Computed values

Calculations on MnGaRuO6 (space group P42nm) with r2SCAN+U yield a μ_0M_s of 0.003 T and a spin polarisation at the Fermi level of -12 %.

With r2SCAN+rVV10, we obtain for C8H14CuO12 (space group P21) a μ_0M_s of 0.039 T.

Calculations on Zr3NbMn8 (space group Cm) with r2SCAN yield a μ_0M_s of 0.30 T and a spin polarisation at the Fermi level of 37 %.

With r2SCAN+U, we obtain for plutonium sesquioxide (space group Ia-3) a μ_0M_s of 1.38 T.

With r2SCAN, we obtain for FeCo5Ni12 (space group Cmmm) a μ_0M_s of 1.25 T and a spin polarisation at the Fermi level of -66 %.

Calculations on ZrMnP (space group P21/m) with r2SCAN yield a μ_0M_s of 0.20 T and a spin polarisation at the Fermi level of -22 %. As measured, ZrMnP (orthorhombic TiNiSi-type, Pnma) has a saturation moment per atom of 0.6333 μB (single crystal, 50 K, magnetometry).

Calculations on Mg3NiPd12 (space group P4/mmm) with r2SCAN yield a μ_0M_s of 0.11 T and a spin polarisation at the Fermi level of -24 %.

Calculations on Y2CoF8 (space group C2/m) with r2SCAN+U yield a μ_0M_s of 0.24 T.

With r2SCAN, we obtain for V2Ir3Pt3 (space group Pm) a μ_0M_s of 0.066 T and a spin polarisation at the Fermi level of 15 %.

Calculations on La3FeC4 (space group C2/m) with r2SCAN yield a μ_0M_s of 0.064 T and a spin polarisation at the Fermi level of -26 %.

Calculations on Co5Pd (space group C2/m) with r2SCAN yield a μ_0M_s of 1.62 T and a spin polarisation at the Fermi level of -67 %.

With r2SCAN+rVV10, we obtain for Cs2RbCu2Br6 (space group C2/m) a μ_0M_s of 0.029 T and a spin polarisation at the Fermi level of -100 %.